Calculated properties

CsRuF3 [P4/mmm] by HSE06 -> V/N 18.4 Å3/atom
TaMoBe₄ [F-43m] by r²SCAN -> V/N 10.9 Å3/atom
CdSO₃ [Pnma] by r²SCAN -> V/N 13.0 Å3/atom
CsLa2Br5 [I4/mcm] by r2SCAN+rVV10 -> V/N 32.9 Å3/atom
Nb₃Sn₂ [R-3m] by r²SCAN -> V/N 21.4 Å3/atom
Rb₂Mg₂AsP [P-6m2] by r2SCAN+rVV10 -> V/N 30.4 Å3/atom
NiTeO₄ [P-42₁m] by r2SCAN+U -> V/N 10.9 Å3/atom
WB₂PSe₃ [P-3m1] by r2SCAN+rVV10 -> V/N 16.8 Å3/atom
Na₃La₂YGe₃ [Amm2] by r²SCAN -> V/N 25.6 Å3/atom
Gd₂O₃ [Ia-3] by r²SCAN -> V/N 15.8 Å3/atom; vs observed: volume 15.80 Å³/atom (293 K, diffraction)
TiP-type HfAs [P63/mmc] by r2SCAN+rVV10 -> V/N 19.6 Å3/atom
LiVF4 [P21/c] by r2SCAN+U -> V/N 10.9 Å3/atom
Cs₂Zn₃Si₂Se₈ [C2] by r2SCAN+rVV10 -> V/N 25.7 Å3/atom
LiBe(CO3)F [P63] by HSE06 -> V/N 11.9 Å3/atom
Cu₂Pd₃F₁₀ [P2₁/c] by r2SCANh -> V/N 12.8 Å3/atom
RbKPtC2 [P3m1] by r2SCAN+rVV10 -> V/N 24.5 Å3/atom